GeSi7 (space group P-43m) | GW (G0W0 from PBEsol) | computed minimum direct band gap: 0.879 eV
GeBiSbTe4 (space group R3m), ε_biax = -1% in the (0001) plane | HSE06 | computed minimum direct band gap: 0.441 eV [observed: unstrained GeBiSbTe4 (trigonal, R-3m): band gap = 0.2 eV]
CoLi2Cl4 (space group Cmmm), ε_biax = -4.5% in the (001) plane | HSE06 | largest atomic spin magnetic moment: 2.678 Bohr magnetons [observed: CoLi2Cl4 (Cmmm): ordered moment = 2.19 μB (for Co, in a crystal that orders only below 7 K, at 3.5 K, by neutron diffraction, on a powder)]
ordered Mg0.5Zn0.5Se (space group P-4m2), ε_biax = +1% in the (100) plane | LAK | computed VBM–CBM gap: 2.64 eV
ordered K0.5Na0.5SbO3 (space group R3) | SevenNet-0 (machine-learned potential) | average volume per atom: 15.4 Å3/atom
ordered In0.25Al0.75As (space group Amm2), (010)-plane biaxial strain: -1.5%, cell clamped out of plane | GGA-PBEsol | average distance from each atom to its closest neighbor: 2.453 angstrom | shortest Al–neighbor distance in the first coordination shell: 2.422 angstrom | distance from aluminum to the furthest atom in its first coordination sphere: 2.476 angstrom
La4Rh3 (space group I-43d), +1% biaxial strain in the (110) plane | r²SCAN | density of states N(E) averaged over approximately EF ± 0.4 eV: 0.552 states/eV per atom | strain energy per atom: 1.125 meV atom⁻¹ | average in-plane stress (tensile positive): 0.748 GPa
CuAgTi2 (space group P4mm), strained +3.38% in shear between [001] and [100] | r²SCAN | density of states N(E) averaged over approximately EF ± 0.2 eV: 0.543 states/eV per atom | Fermi velocity averaged over the Fermi surface: 3.807 10⁵ m/s
CuCo (space group P-6m2) | GGA-PBEsol | density: 9.237 g/cm3 | average distance from each atom to its closest neighbor: 2.467 angstrom | lattice constant a: 2.467 angstrom | cell length c: 4.179 angstrom | mean distance between the copper site and the 12 closest atoms: 2.498 angstrom
Ag2S (space group Cmcm), ε_biax = +2.4% in the (100) plane | MACE-MPA-0 (machine-learned potential) (remark: doubtful: it relaxed to a cell whose proportions differ from the given one's by over 8%) | average volume per atom: 23.7 Å3/atom [observed: unstrained Ag2S (P21/c): volume = 18.93 Å³/atom (diffraction)]
Ni6FeMn (space group P4/mmm), uniaxial strain ε = +2% along [001] | LDA | average volume per atom: 10.4 Å3/atom
ordered Ga0.5Al0.5P0.5As0.5 (space group Pmm2) | GW (G0W0 from PBE) | computed VBM–CBM gap: 1.94 eV